Simulation summary

RbAlSiTe$_4$ (Ama2, no. 40)
functional: r2SCAN+rVV10
average volume per atom: 37.1 Å3/atom

LaHSe (P$\bar{6}$m2, no. 187)
functional: DFT-r2SCAN
average volume per atom: 20.0 Å3/atom

RbGeBr$_3$ (R$\bar{3}$c, no. 167)
functional: r2SCAN+rVV10
average volume per atom: 32.2 Å3/atom
experiment: RbGeBr3 (Pna21): volume = 34.80 Å³/atom (diffraction)

Ag$_3$Ir(CN)$_6$ (C2/m, no. 12)
functional: DFT-r2SCAN
average volume per atom: 17.6 Å3/atom